Computed values

We ran DFT (r2SCAN) on Ga$_4$Ir$_3$Rh (P4/mmm) and found that its bulk modulus is 236 GPa. We ran DFT (r2SCAN) on BiMgRu (I4/mmm) and found that its bulk modulus is 77 GPa. We ran DFT (r2SCAN) on Ba$_3$In$_2$O$_6$ (I4/mmm) and found that its bulk modulus is 100 GPa. When BaMg4Si3 (P4/mmm) is calculated with DFT (r2SCAN), the bulk modulus is 55 GPa. We ran DFT (r2SCAN) on MnFe7 (I4/mmm) and found that its bulk modulus is 158 GPa. When C$_{12}$H$_8$CuN$_5$S$_2$ (P$\bar{1}$) is calculated with r²SCAN+rVV10, the bulk modulus is 14 GPa. When K2NiF4-type Ca2GeO4 (I4/mmm) is calculated with DFT (r2SCAN), the bulk modulus is 156 GPa. When GaCr3S5 (P1) is calculated with DFT (r2SCAN), the bulk modulus is 50 GPa. We ran r²SCAN+rVV10 on C₁₀H₉CdNO₈ (P-1) and found that its bulk modulus is 18 GPa. We ran DFT (r2SCAN) on La2OS2 (Pnma) and found that its bulk modulus is 64 GPa. When ZnZr$_3$ (Pm$\bar{3}$n) is calculated with DFT (r2SCAN), the bulk modulus is 100 GPa. When BaFe(SO4)2 (P-1) is calculated with r²SCAN+U, the bulk modulus is 42 GPa. When AgAu$_2$La$_4$Pt (R$\bar{3}$m) is calculated with DFT (r2SCAN), the bulk modulus is 71 GPa. When Au$_3$Ca$_4$Zn (Pmm2) is calculated with DFT (r2SCAN), the bulk modulus is 47 GPa. When CuInSe$_4$Y$_2$ (Cmcm) is calculated with r²SCAN+rVV10, the bulk modulus is 52 GPa. We ran DFT (r2SCAN) on Al$_2$Ba$_2$Ga (C2/m) and found that its bulk modulus is 31 GPa. We ran r²SCAN+U on CrNbO$_6$Sr$_2$ (Fm$\bar{3}$m) and found that its bulk modulus is 180 GPa. We ran DFT (r2SCAN) on Ag$_2$F$_3$ (C2/c) and found that its bulk modulus is 53 GPa. When L10 iron palladium is calculated with DFT (r2SCAN), the bulk modulus is 179 GPa. We ran DFT (r2SCAN) on GaS$_5$Y$_6$ (C2/m) and found that its bulk modulus is 87 GPa. We ran DFT (r2SCAN) on Cu$_2$HgS$_2$Se$_2$Sn (Fmm2) and found that its bulk modulus is 65 GPa. We ran DFT (r2SCAN) on cobalt pentlandite (Co$_9$S$_8$) and found that its bulk modulus is 116 GPa. We ran DFT (r2SCAN) on HO$_{10}$P$_3$PrRb (P$\bar{1}$) and found that its bulk modulus is 38 GPa. When dicerium trioxide (Ce$_2$O$_3$) (Ia$\bar{3}$) is calculated with r²SCAN+U, the bulk modulus is 122 GPa. Experimentally, Ce2O3 (P-3m1) has a bulk modulus of 111 GPa (powder, high-pressure X-ray diffraction). We ran DFT (r2SCAN) on CaGa$_4$Mg$_3$ (P4/mmm) and found that its bulk modulus is 50 GPa. We ran DFT (r2SCAN) on CaScAlSiO6 (C2) and found that its bulk modulus is 118 GPa. We ran DFT (r2SCAN) on Co$_2$Fe (C2/m) and found that its bulk modulus is 200 GPa. When NdCuAl (P-62m) is calculated with DFT (r2SCAN), the bulk modulus is 76 GPa. We ran DFT (r2SCAN) on Ga$_2$InMg$_8$ (P$\bar{1}$) and found that its bulk modulus is 46 GPa. We ran r²SCAN+U on AgF$_6$MgNi (C2/c) and found that its bulk modulus is 81 GPa. When As2P (Cm) is calculated with r²SCAN+rVV10, the bulk modulus is 31 GPa. When GaLi$_2$Rh (F$\bar{4}$3m) is calculated with DFT (r2SCAN), the bulk modulus is 90 GPa.